GGA-PBEsol gives the (0001) surface of Sr3IrN3 in P63/m (5.2 Å film) a density of states within about 0.2 eV of the Fermi level of 1.006 states/eV per atom.
GGA-PBEsol predicts that a neutral vacancy on the Tl sublattice (6-fold site) in monoclinic Cs<sub>2</sub>Tl<sub>3</sub>Br<sub>5</sub> in C2/m (pure-element reservoirs, 30-atom supercell) has a defect formation energy of 1.9 eV.
GGA-PBEsol predicts that neutral interstitial Mg in rhombohedral ordered Ba<sub>0.75</sub>Sr<sub>0.25</sub>Mg<sub>2</sub> in R3m (48-atom host supercell) has a density of states within about 0.4 eV of the Fermi level of 0.839 states/eV per atom.
r2SCAN meta-GGA predicts that In replacing Si in wurtz-kesterite Ag<sub>2</sub>FeSiS<sub>4</sub> (1 in every 4 substituted) has a lattice constant a of 6.481 Å, a lattice constant b of 6.651 Å, a lattice constant c of 10.20 Å, a mean distance from the doped site to its 4 nearest neighbours of 2.455 Å and a change in volume per atom of 2.449 %.
HSE06 hybrid DFT gives the (110) surface of V5Mo3 in P4/mmm (6.4 Å film) (remark: doubtful: it includes the strain energy of another functional's geometry) a surface energy of 3.0 J/m².
r2SCAN meta-GGA predicts that hexagonal LuMn<sub>6</sub>Sn<sub>6</sub> in P6/mmm has a lattice constant a of 5.645 Å and a lattice constant c of 9.145 Å. Experiment gives it a = 5.508, c = 8.989 Å (powder X-ray diffraction).
r2SCAN meta-GGA predicts that the (10-10) face of trigonal Sc<sub>2</sub>Hf<sub>3</sub>N<sub>4</sub> in P-3m1 (d<sub>slab</sub> = 8.3 Å) has a density of states within about 0.2 eV of the Fermi level of 0.443 states/eV per atom.
HSE06 hybrid DFT predicts that the (100) face of monoclinic Y<sub>2</sub>IrNi in P2<sub>1</sub>/m (d<sub>slab</sub> = 10.4 Å) has a calculated band gap of 0.0 eV.
HSE06 hybrid DFT predicts that the (110) face of tetragonal Li<sub>4</sub>UO<sub>5</sub> in I4/m (d<sub>slab</sub> = 9.5 Å) has a calculated smallest direct gap of 4.249 eV.
GGA-PBEsol predicts that a substitutional Br atom in cubic Se in Pm-3m (1 in every 32 substituted) has a substitution energy of 0.0 eV.
r2SCAN meta-GGA gives LiCd2GaSe2S2 in Fmm2 an energy of formation of -1.0 eV per atom.
GGA-PBEsol gives a neutral Ti vacancy (11-fold site) in Ti6PtTe2 in P-62m (27-atom cell) a density of states within about 0.4 eV of the Fermi level of 0.913 states/eV per atom.
DFT-LDA predicts that the (001) surface of FeCo4Ni4 in I4/mmm (5.2 Å film) has a net moment of 1.4 μB per atom.
r2SCAN meta-GGA predicts that Cd substituting for Mg (site 7 of 7) in Mg14ZrAl in Amm2 (7.14% Cd) has a density of states within about 0.4 eV of the Fermi level of 0.432 states/eV per atom.
r2SCAN meta-GGA gives a neutral La interstitial in MgLa2Ge2 in P4/mbm (30-atom cell) a largest shift of a host atom of 1.901 Å.
PET-OMat-S (machine-learned potential) gives neutral antisite Sb on the Ca sublattice (3-fold site) in tetragonal Ca<sub>5</sub>SbP<sub>2</sub> in I4/mcm (pure-element reservoirs, 32-atom supercell) a defect formation energy of 1.8 eV.